## HfTa [#65]
MACE-MPA-0 (machine-learned potential) results
remark: doubtful: it relaxed to a cell whose proportions differ from the given one's by over 8%
atomic volume: 20.0 Å³ per atom

## Au<sub>2</sub>CuSn<sub>3</sub> [#194], biaxially strained by -1.5% in the (0001) plane
DFT (PBEsol) results
atomic volume: 20.7 Å³ per atom

## Ti<sub>2</sub>Fe<sub>4</sub>SnC [#123], biaxially strained by -1.2% in the (100) plane
PET-OMat-S (machine-learned potential) results
atomic volume: 11.7 Å³ per atom

## SnSi<sub>3</sub>O<sub>8</sub> [#12], ordered, space group C2/m
DFT (PBEsol) results
atomic volume: 8.9 Å³ per atom

## ScPbPBr<sub>2</sub> [#187], at p = 1.5 GPa
rVV10 results
atomic volume: 33.6 Å³ per atom

## Y<sub>2</sub>O<sub>3</sub> (yttrium oxide) [#160]
PET-OMat-S+D3(BJ) (machine-learned potential) results
atomic volume: 15.1 Å³ per atom
measured: Y2O3 (Ia-3): volume = 14.90 Å³/atom (295 K, diffraction)

## VTaNbC<sub>3</sub> [#107]
DFT-LDA results
atomic volume: 10.2 Å³ per atom

## hexagonal cadmium sulfide, biaxially strained by +1% in the (0001) plane
CHGNet 0.3.0+D3(BJ) (machine-learned potential) results
atomic volume: 25.6 Å³ per atom
measured: unstrained CdS (P63mc): volume = 25.12 Å³/atom (diffraction)

## SbTaCl<sub>8</sub> [#65], at p = 1 GPa
optB88-vdW results
atomic volume: 26.0 Å³ per atom

## RuPb<sub>2</sub>TaO<sub>6</sub> [#225], biaxially strained by -3% in the (111) plane
PET-OMat-S (machine-learned potential) results
atomic volume: 12.8 Å³ per atom

## RbAuO<sub>2</sub> [#63]
DFT (PBEsol) results
atomic volume: 21.5 Å³ per atom
measured: volume = 20.89 Å³/atom (diffraction)

## SnSiSe4 [C2], +1% biaxial strain in the (001) plane
DFT (PBEsol) results
atomic volume: 31.0 Å³ per atom

## Sr2FeCoO6 [P4/mmm]
PET-OMat-S (machine-learned potential) results
atomic volume: 11.8 Å³ per atom

## HgZn<sub>7</sub>Te<sub>8</sub> [#6], biaxially strained by -1.5% in the (010) plane
Stillinger-Weber (force field) results
atomic volume: 28.5 Å³ per atom

## L12 CuPt<sub>3</sub> [#221]
EAM (force field) results
atomic volume: 13.9 Å³ per atom

## rock-salt indium nitride
DFT-LDA results
atomic volume: 12.4 Å³ per atom
measured: InN (P63mc): volume = 15.39 Å³/atom (diffraction)

## AuGaSeTe [#160], biaxially strained by +0.5% in the (0001) plane
SevenNet-0 (machine-learned potential) results
atomic volume: 28.9 Å³ per atom

## SnGe<sub>6</sub>Pb [#156]
PET-OMat-S (machine-learned potential) results
atomic volume: 27.3 Å³ per atom

## α-titanium [#194]
SCAN results
atomic volume: 17.2 Å³ per atom
measured: volume = 17.64 Å³/atom (diffraction)

## Co<sub>7</sub>Cu<sub>3</sub> [#38], -2% axial strain in the [010] direction
MEAM (force field) results
atomic volume: 11.3 Å³ per atom

## HfV<sub>5</sub>CN<sub>5</sub> [#156]
MACE-MPA-0 (machine-learned potential) results
atomic volume: 9.6 Å³ per atom

## wurtzite GaN [P63mc]
DFT (PBE) results
atomic volume: 11.9 Å³ per atom
measured: volume = 11.52 Å³/atom (diffraction)

## HoMn<sub>6</sub>S<sub>8</sub> [#1]
DFT (PBE) results
atomic volume: 15.9 Å³ per atom

## VTi<sub>3</sub>Si<sub>2</sub>Ge<sub>2</sub> [#47]
DFT (PBEsol) results
atomic volume: 14.6 Å³ per atom